Calculated properties

PET-OMat-S (machine-learned potential) predicts that MgZn3O4 in Cc (-2% biaxial strain in the (001) plane) has an energy relative to the unstrained cell of 5.596 meV/atom and a mean in-plane stress, positive in tension of -3.526 GPa. PBEsol gives Sb2O3 in Pccn (+4.5% biaxial strain in the (001) plane, other dimensions held) a computed smallest direct gap of 2.263 eV. Experimentally, Sb2O3 (Pccn) has an optical gap of 3.32 eV (taking the transition as direct, at an unstated temperature, by diffuse reflectance, on a powder). PET-OMat-S (machine-learned potential) gives Mo2NbTaP4 in Pmm2 a shear modulus (Hill average) of 121.2 GPa, a Young's modulus (Hill average) of 301.3 GPa, a Poisson's ratio (Hill average) of 0.243, a longitudinal speed of sound in a polycrystal of 6.675 km/s, a transverse speed of sound in a polycrystal of 3.890 km/s and an elastic Debye temperature of 517.7 K. rev-vdW-DF2 gives chromium dibromide in P4_2/mnm a computed band gap of 0.00 eV. PBE predicts that Os4TlCsO12 in I-4m2 (remark: doubtful: it includes the strain energy of another functional's geometry) has an energy of formation of -1.12 eV/atom. PBE gives AgMn3N in P-4m2 (-1.5% (001) biaxial strain) a density of states within about 0.4 eV of the Fermi level of 0.820 states/eV per atom, a largest spin moment on one atom of 3.093 μB, an energy relative to the unstrained cell of 4.539 meV/atom and a mean in-plane stress, positive in tension of -3.649 GPa. In the lab, unstrained AgMn3N (Pm-3m) shows an ordered moment of 3.1 μB (for Mn, at 4.2 K). HSE06@PBE gives silicon dioxide in I4/mmm (at p = 6 GPa) a computed band gap of 7.19 eV. Experimentally, SiO2 (hexagonal, P3121) at ambient pressure has a band gap of 8.9 eV (direct). LDA predicts that iron hemiboride in I4/mcm (ferromagnetic (001) planes stacked antiferromagnetically) has a lattice constant a of 4.937 Å, a lattice constant c of 4.008 Å, a density of 8.328 g/cm³ and a mean distance to the nearest neighbour of 2.075 Å. When Fe2B (tetragonal, I4/mcm) is measured, a = 5.109 Å and the density is 7.3 g/cm³.